Simulation summary

Ca2PI in R-3m, +1.2% uniaxial strain along [11-20] by PBE+D3(BJ) -> calculated smallest direct gap 1.814 eV
Zn3S2Se in P3m1 by HSE06@PBE -> calculated smallest direct gap 2.495 eV
Zn8S4Se3Te in P3m1 by B3LYP -> calculated smallest direct gap 1.564 eV
Bi2Te2S, sheet, +3.6% uniaxial strain along a shortest lattice vector by hybrid DFT (HSE06) -> calculated smallest direct gap 1.494 eV
GeSi3C3Sn in C2, +3% biaxial strain in the (001) plane by optB88-vdW -> calculated smallest direct gap 0.701 eV
HfSnS2Se2 in P3m1, -1% biaxial strain in the (0001) plane by HSE06@PBE -> calculated smallest direct gap 1.710 eV
MgSnN2 in P3m1, on the lattice of MgGeN2 by vdW-DF-C09 -> calculated smallest direct gap 0.231 eV; vs experimental value: unstrained MgSnN2 (alloy, Fm-3m): band gap = 2.3 eV
MgAgAs-type HfNiSn by GW (G0W0@PBE) -> calculated smallest direct gap 1.864 eV